Simulation summary

formula & symmetry & experimental value & functional & volume [Å³/atom] \\
\hline
orthorhombic LiBaTaSe$_4$ & I222 & - & r2SCANh & 30.4 \\
monoclinic Na$_2$WCl$_6$ & P2$_1$/c & - & r2SCAN+U & 24.7 \\
tetragonal MnF$_4$ & I4$_1$md & - & r2SCAN+U & 11.4 \\
orthorhombic Ca$_2$ZnP$_2$ & Cmc2$_1$ & - & r²SCAN & 21.9 \\
rock-salt VC & Fm$\bar{3}$m & volume 9.14 Å³/atom (diffraction) & r²SCAN & 8.9 \\
monoclinic K$_5$Co$_2$F$_{12}$ & C2/m & - & r2SCAN+U & 16.2 \\
tetragonal K$_4$MnTe$_2$Cl$_2$ & P4$_2$/mmc & - & r2SCAN+rVV10 & 33.3 \\
monoclinic SrMgMnSb$_2$ & C2 & - & r²SCAN & 29.4 \\
monoclinic TlH$_2$PO$_4$ & P2$_1$ & TlH2PO4 (P21/c): volume 13.16 Å³/atom (diffraction) & r2SCAN+rVV10 & 12.6 \\
PtTh2Cl2 & R-3m & - & r2SCAN+rVV10 & 27.4 \\
MnKO2 & C2/m & - & r2SCAN+rVV10 & 12.8 \\
cubic CaIr & Pm$\bar{3}$m & - & r²SCAN & 19.4 \\